PBE+D3(BJ) run on B2 LuAu (Pm-3m) finished: volume = 21 Å³ per atom [measured: volume = 21.35 Å³/atom (diffraction)]
PET-OMAD-S (machine-learned potential) run on rutile ZnF2 finished: volume = 12 Å³ per atom [measured: volume = 11.56 Å³/atom (diffraction)]
MACE-MPA-0+D3(BJ) (machine-learned potential) run on orthorhombic SiS2, -1.2% biaxial strain in the (100) plane finished: volume = 24 Å³ per atom [measured: unstrained SiS2 (Ibam): volume = 24.65 Å³/atom (diffraction)]
PET-OMat-S (machine-learned potential) run on Cu3Au-type Pt3Sn finished: volume = 17 Å³ per atom [measured: volume = 16.00 Å³/atom (diffraction)]
PET-OMAD-S (machine-learned potential) run on rock-salt MgS (Fm-3m), at 10 GPa finished: volume = 16 Å³ per atom [measured: MgS (Fm-3m) at ambient pressure: volume = 17.61 Å³/atom (diffraction)]
PET-OMAD-S (machine-learned potential) run on RuAl (R-3m, no. 166) finished: volume = 13 Å³ per atom [measured: RuAl (Pm-3m): volume = 13.39 Å³/atom (diffraction)]
PET-OMat-S (machine-learned potential) run on GaAlSb2 (P-4m2) finished: volume = 30 Å³ per atom
DFT (r2SCAN) run on delta-TiH2 (Fm-3m, no. 225), -1.5% biaxial strain in the (001) plane finished: volume = 7 Å³ per atom [measured: unstrained TiH2 (Fm-3m): volume = 7.25 Å³/atom (diffraction)]
DFT-PBEsol run on ZrRuNb2N4 (P-6m2, no. 187) finished: volume = 11 Å³ per atom
PET-OMAD-S (machine-learned potential) run on ordered Rb0.75K0.25F (Pm-3m, no. 221) finished: volume = 21 Å³ per atom
EAM (force field) run on Mo3Al (Pm-3m, no. 221) finished: volume = 17 Å³ per atom
DFT-PBEsol run on HfTi2C2N (P-3m1, no. 164) finished: volume = 10 Å³ per atom
PET-OMAD-S (machine-learned potential) run on CaMg2Bi2 (P-3m1) finished: volume = 29 Å³ per atom [measured: volume = 29.57 Å³/atom (173 K, diffraction)]
EAM (force field) run on Pt (Fm-3m, no. 225) finished: volume = 15 Å³ per atom [measured: volume = 15.08 Å³/atom (diffraction)]
DFT-PBEsol run on Ca4SO3 (Pm-3m) finished: volume = 16 Å³ per atom
DFT-PBEsol run on rock-salt CaO (Fm-3m, no. 225) finished: volume = 14 Å³ per atom [measured: volume = 13.95 Å³/atom (298 K, diffraction)]
revPBE run on ordered Ga0.5Al0.5N (P3m1, no. 156) finished: volume = 12 Å³ per atom
DFT-PBEsol run on antifluorite K2Se finished: volume = 36 Å³ per atom [measured: volume = 37.69 Å³/atom (diffraction)]
PET-OMat-S (machine-learned potential) run on antiperovskite Sc3InC (Pm-3m, no. 221) finished: volume = 19 Å³ per atom
EAM (force field) run on CoAgAl3 (P3m1, no. 156) finished: volume = 17 Å³ per atom
DFT (LDA) run on AlB2N2P (I-4m2, no. 119), +1.2% biaxial strain in the (001) plane finished: volume = 9 Å³ per atom
DFT (LDA) run on HfMoSi (P3m1) finished: volume = 17 Å³ per atom
rSCAN run on TiPdGe (F-43m) finished: volume = 17 Å³ per atom [measured: TiPdGe (P-62m): volume = 15.52 Å³/atom (293 K, diffraction)]
DFT-PBE run on VTaB2 (P-6m2) finished: volume = 13 Å³ per atom
DFT-PBEsol run on PtCoO2 (R-3m) finished: volume = 10 Å³ per atom
PW91 run on hexagonal MoP, +1.6% uniaxial strain along [0001] finished: volume = 15 Å³ per atom [measured: unstrained MoP (P-6m2): volume = 14.35 Å³/atom (diffraction)]
DFT-PBEsol run on ordered Al0.25Ga0.75P (I-42m, no. 121) finished: volume = 20 Å³ per atom
DFT-PBEsol run on cubic BAs, at 10 GPa finished: volume = 13 Å³ per atom [measured: BAs (F-43m) at ambient pressure: volume = 13.63 Å³/atom (diffraction)]
DFT (r2SCAN) run on C15 Laves phase TaV2 finished: volume = 15 Å³ per atom [measured: volume = 15.29 Å³/atom (diffraction)]
DFT-PBE run on C15 YIr2 finished: volume = 18 Å³ per atom [measured: volume = 17.75 Å³/atom (diffraction)]
PET-OMAD-S (machine-learned potential) run on SrCuP (P63/mmc) finished: volume = 20 Å³ per atom
PET-OMat-S (machine-learned potential) run on KF (Fm-3m) finished: volume = 20 Å³ per atom [measured: volume = 19.11 Å³/atom (diffraction)]